First-principles data

rhombohedral Ru$_{2}$AgCu$_{4}$ (No. 160), (0001) biaxial strain, ε = +2.25% / PET-OMAD-S (machine-learned potential) / E$_{strained}$ − E$_{unstrained}$: 14.50 meV/atom / average in-plane stress (tensile positive): 7.572 GPa
orthorhombic NbPd$_{6}$Cu (No. 38), (010) biaxial strain, ε = +3% / r2SCAN / largest Pd–ligand distance in the first coordination shell: 3.016 Å / lattice strain Δd/d$_{0}$ of the (010) planes: -2.251 %
orthorhombic Ba$_{3}$SiBr$_{2}$ (No. 71) / r2SCAN (remark: doubtful: the gap is so narrow that the bands may be crossed or inverted) / theoretical E$_{g}$: 0.07 eV
TiNbRu3Al3 (Pmm2) / HSE06 / theoretical E$_{g}$: 0.00 eV
monoclinic Si$_{2}$CO$_{6}$ (No. 5), (001) biaxial strain, ε = +0.5% / HSE06 / theoretical E$_{g}$: 8.13 eV
trigonal Ta$_{3}$CrAl$_{2}$C$_{2}$ (No. 156) / HSEsol / theoretical E$_{g}$: 0.00 eV
tetragonal Sb$_{2}$CrO$_{2}$S$_{3}$ (No. 139), non-spin-polarized / PBEsol / average volume per atom: 15.4 Å³ per atom
Sn2Cu2Ce (I4/mmm) / PBEsol+SOC / magnetic moment per atom: 0.13 μ_B/atom
orthorhombic In$_{2}$Ga$_{3}$As$_{2}$Bi$_{3}$ (No. 44), (001) biaxial strain, ε = -1.5% / SevenNet-0 (machine-learned potential) / average volume per atom: 31.3 Å³ per atom
Ba3Mn2O3S4 (P63) / HSE06 / magnetic moment per atom: 0.50 μ_B/atom
YS2 (P21/c) / PBEsol / unit-cell edge length a: 7.819 Å / unit cell dimension b: 3.840 Å / c-axis lattice parameter: 7.718 Å / D$_{calc}$: 4.386 g/cm³ / mean NN distance: 2.548 Å / lattice parameter β (conventional cell): 90.03 deg [experiment: YS2 (phase not stated): density 4.35 g/cm³ (x-ray)]
Hf3SSe3Te2 (Cm), -0.8% biaxial strain in the (100) plane / rev-vdW-DF2 / average volume per atom: 26.1 Å³ per atom
rhombohedral CuPtO$_{3}$ (No. 148) / LDA / theoretical E$_{g}$: 0.00 eV
hexagonal URhAl (No. 189) / LDA (remark: doubtful: it includes the strain energy of another functional's geometry) / formation enthalpy: -0.41 eV atom⁻¹
rhombohedral Sc$_{2}$Ru$_{3}$Co (No. 166) / PBEsol / magnetic moment per atom: 0.08 μ_B/atom
NaGaTe2 (P-4m2), on the lattice of AgGaTe2 / HSE06 / theoretical minimum direct energy gap: 1.330 eV / median optical transition energy E$_{med}$: 5.621 eV
monoclinic C$_{6}$H$_{9}$N$_{3}$S$_{2}$ (No. 4), pressure: 1 GPa / rVV10 / average volume per atom: 10.4 Å³ per atom
Cu3Ti-type Cu$_{3}$Sn, +2.4% shear, axes [100] and [010] / PBEsol / N(E) within ~0.2 eV of E$_{F}$: 0.267 states/eV per atom / E$_{strained}$ − E$_{unstrained}$: 1.661 meV/atom / shear stress component: 1.540 GPa
V4AgAuS8 (Cm) / r2SCAN / average volume per atom: 19.1 Å³ per atom
rhombohedral Ge$_{6}$Si$_{3}$C (No. 160), (0001) biaxial strain, ε = +1.2% / r2SCAN / lattice strain Δd/d$_{0}$ of the (0001) planes: -0.421 %
orthorhombic Ti$_{3}$Sn, pressure: 12 GPa / r2SCAN / unit-cell edge length a: 5.568 Å / unit cell dimension b: 10.22 Å / c-axis lattice parameter: 4.613 Å / D$_{calc}$: 6.640 g/cm³ / mean NN distance: 2.736 Å / min. Sn–1NN distance: 2.783 Å [experiment: Ti3Sn (Cmcm): a = 5.87, b = 10.37, c = 4.76 Å (93 K, powder X-ray diffraction, on the paper's own axes); Ti3Sn (P63/mmc) at ambient pressure: density 6 g/cm³]
MnC18N5H16O4 (P-1, #2) / PBEsol+DMFT / maximum PM-phase persistent d-shell moment: 3.845 Bohr magnetons / maximum instantaneous local moment of a d shell: 3.940 Bohr magnetons
CaGe2O5 (P-1) / SevenNet-0 (machine-learned potential) / average volume per atom: 11.8 Å³ per atom [experiment: volume 11.35 Å³/atom (diffraction)]
Na2CdBr4 (Cmmm) / HSE06 / CBM effective mass: 0.37 m_0